Computed values

According to HSE06+D3(BJ), ordered Hf$_{0.25}$Zr$_{0.75}$Se$_{1.5}$Te$_{0.5}$ [P3m1] (-0.75% biaxial strain in the (0001) plane) has a density of states within about 0.4 eV of the Fermi level of 0.151 states/eV per atom, an energy relative to the unstrained cell of 1.068 meV/atom and a mean in-plane stress, positive in tension of -0.980 GPa.
At the LDA (VWN) level, Ti$_{3}$Mo$_{2}$ intermetallic [R$\bar{3}$m] (+1% biaxial strain in the (0001) plane) shows a computed band gap of 0.00 eV.
At the DFT-r2SCAN level, ordered Sn$_{0.375}$Si$_{0.625}$ [R3m] (at 4 GPa) shows a volume of 24.1 Å³/atom.
At the SOGGA level, Cu$_{3}$Al$_{5}$ intermetallic [Cmm2] (remark: doubtful) shows a density of states within about 0.2 eV of the Fermi level of 0.313 states/eV per atom.
According to PET-MAD-S 1.6 (machine-learned potential), Cd7Se5Te2 [R-3m] has a shear modulus (Hill average) of 28.36 GPa, a Young's modulus (Hill average) of 73.37 GPa, an elastic constant C11 of 95.13 GPa, an elastic constant C12 of 40.20 GPa, an elastic constant C13 of 42.09 GPa and an elastic constant C33 of 94.40 GPa.
According to SCAN, L12 MnPt3 [Pm-3m] (-1% biaxial strain in the (111) plane) has a density of states within about 0.2 eV of the Fermi level of 0.623 states/eV per atom, a mean Fermi velocity of 5.128 10⁵ m/s, a spin polarisation near the Fermi level of 30.65 %, a largest spin moment on one atom of 3.987 μB, an energy relative to the unstrained cell of 4.426 meV/atom and a mean in-plane stress, positive in tension of -4.886 GPa. In experiments on unstrained MnPt3 (Cu3Au type, Pm-3m), the ordered moment is 3.64 μB (for Mn).
At the r2SCAN+SOC level, Mo$_{8}$CuAg intermetallic [P$\bar{1}$] (remark: doubtful: it includes the strain energy of another functional's geometry) shows a formation energy of 0.33 eV/atom.
According to DFT-PBEsol, AgZnSO$_{4}$F [C2/c] has a formation energy of -1.35 eV/atom.
At the DFT-r2SCAN level, cesium gadolinium oxide (CsGdO$_{2}$) [P6$_{3}$/mmc] shows a formation energy of -2.85 eV/atom.
At the DFT-r2SCAN level, ScZrIr$_{2}$ intermetallic [Fm$\bar{3}$m] shows a volume of 17.3 Å³/atom.
According to DFT (LDA), Hf$_{2}$ZrRh intermetallic [P4/mmm] has a formation energy of -0.49 eV/atom.
At the DFT (LDA) level, ScPtBi [F-43m] shows a lowest optical phonon at the zone centre (negative if imaginary) of 139.8 cm⁻¹.
At the DFT-PBEsol level, Sn$_{2}$Ge$_{3}$Se$_{6}$ [C2] shows a density of states within about 0.4 eV of the Fermi level of 0.364 states/eV per atom.
At the vdW-DF3-opt1 level, ZrZn$_{5}$ intermetallic [P2/m] shows a volume of 15.3 Å³/atom.
At the DFT-PBEsol level, silver lead bromide (AgPbBr$_{3}$) [Pm] (remark: without LO-TO splitting) shows a highest zone-center phonon of 158 cm-1.
According to PET-OMAD-S (machine-learned potential), lanthanum hafnium nitride (LaHfN$_{2}$) [R$\bar{3}$m] has a lowest optical phonon at the zone centre (negative if imaginary) of 80.03 cm⁻¹.
At the DFT-HSE06 level, CsRbKSb [F-43m] shows a volume of 43.1 Å³/atom.
According to DFT-HSE06, ScVO4 [P2/c] has a computed smallest direct gap of 3.533 eV. When ScVO4 (I41/amd) is measured, the optical gap is 3.49 eV (77 K, lowest band of the luminescence excitation spectrum).
According to HSE12, La$_{2}$SSeH$_{2}$ [P$\bar{3}$m1] has a volume of 18.7 Å³/atom.
According to DFT-HSE06, ordered Cs$_{2}$PtSTe$_{0.5}$Se$_{0.5}$ [Cm] (at 6 GPa) has a computed smallest direct gap of 2.281 eV.
At the DFT-PBEsol level, Cd6SeTe5 [R3] shows an elastic constant C13 of 28.90 GPa, an elastic constant C33 of 71.99 GPa, an elastic constant C44 of 11.66 GPa, a Poisson's ratio (Hill average) of 0.353, a longitudinal speed of sound in a polycrystal of 3.234 km/s and a transverse speed of sound in a polycrystal of 1.542 km/s.
According to rev-vdW-DF2, Cu3Au-type Cu$_{3}$Pt has a density of states within about 0.4 eV of the Fermi level of 0.464 states/eV per atom.
At the revTPSS level, Sc2In2YN5 [R-3m] shows a computed smallest direct gap of 1.180 eV.
According to DFT-r2SCAN, rhombohedral In$_{2}$O$_{3}$ (-0.75% biaxial strain in the (11-20) plane) has an energy relative to the unstrained cell of 1.157 meV/atom and a mean in-plane stress, positive in tension of -1.954 GPa.